| Compound | Space group | Case | Functional | Result | measured |
|---|---|---|---|---|---|
| Ba3SrNi4O8 | Imm2 | -1% uniaxial strain along [001] | r²SCAN | lattice constant a 5.692 Å; lattice parameter b 9.509 Å; c lattice constant 9.002 Å; theoretical density 5.879 g/cm^3; mean nearest-neighbor separation 2.071 Å; d_min(O–first shell) 1.875 Å | - |
| Hf2ZrSnS8 | P1 | under 0.5 GPa | r²SCAN+D3(BJ) | lattice constant a 6.892 Å; lattice parameter b 7.265 Å; c lattice constant 11.23 Å; theoretical density 5.114 g/cm^3; mean nearest-neighbor separation 2.532 Å; d_min(Zr–first shell) 2.539 Å | - |
| YSc2Al2N5 | C2/m | +1% equibiaxial strain in (001) | r²SCAN | lattice constant a 5.477 Å; lattice parameter b 15.89 Å; c lattice constant 5.399 Å; theoretical density 4.537 g/cm^3; mean nearest-neighbor separation 2.142 Å; d_min(Sc–first shell) 2.183 Å | - |
| Ta2Se3 | P2_1/m | +0.5% uniaxial deformation along [100] | r²SCAN | lattice constant a 6.644 Å; lattice parameter b 3.423 Å; c lattice constant 9.269 Å; theoretical density 9.749 g/cm^3; mean nearest-neighbor separation 2.575 Å; d_min(Se–first shell) 2.515 Å | Ta2Se3 (P21/m): a = 6.495, b = 3.408, c = 9.206 Å (cell quoted from ICSD 42982, on the paper's own axes); unstrained Ta2Se3 (Mo2S3 type, P21/m): density = 10.04 g/cm³ (X-ray density, X-ray diffraction) |
| SnSc2Te4 | I-4m2 | - | rev-vdW-DF2 | lattice constant a 6.014 Å; c lattice constant 11.93 Å; theoretical density 5.537 g/cm^3; mean nearest-neighbor separation 2.906 Å; minimum pair distance r_min around Sn sites 3.007 Å | - |
| Cu5AuSn2 | Amm2 | -1.5% equibiaxial strain in (001) | r²SCAN | lattice constant a 4.226 Å; lattice parameter b 5.636 Å; c lattice constant 10.03 Å; theoretical density 10.46 g/cm^3; mean nearest-neighbor separation 2.629 Å; d_min(Sn–first shell) 2.705 Å | - |
| Ba4Pt2AuZn | P-6m2 | +0.8% equibiaxial strain in (11-20) | r²SCAN | lattice constant a 4.687 Å; c lattice constant 16.89 Å; theoretical density 6.257 g/cm^3; mean nearest-neighbor separation 3.018 Å; d_min(Au–first shell) 2.695 Å; d_max from Au to its first coordination shell 2.696 Å | - |
| Fr9Bi2Sb | Immm | -1.5% equibiaxial strain in (010) | HSE06 | lattice constant a 6.663 Å; lattice parameter b 9.819 Å; c lattice constant 20.00 Å; theoretical density 6.464 g/cm^3; mean nearest-neighbor separation 4.104 Å; d_min(Fr–first shell) 4.075 Å | - |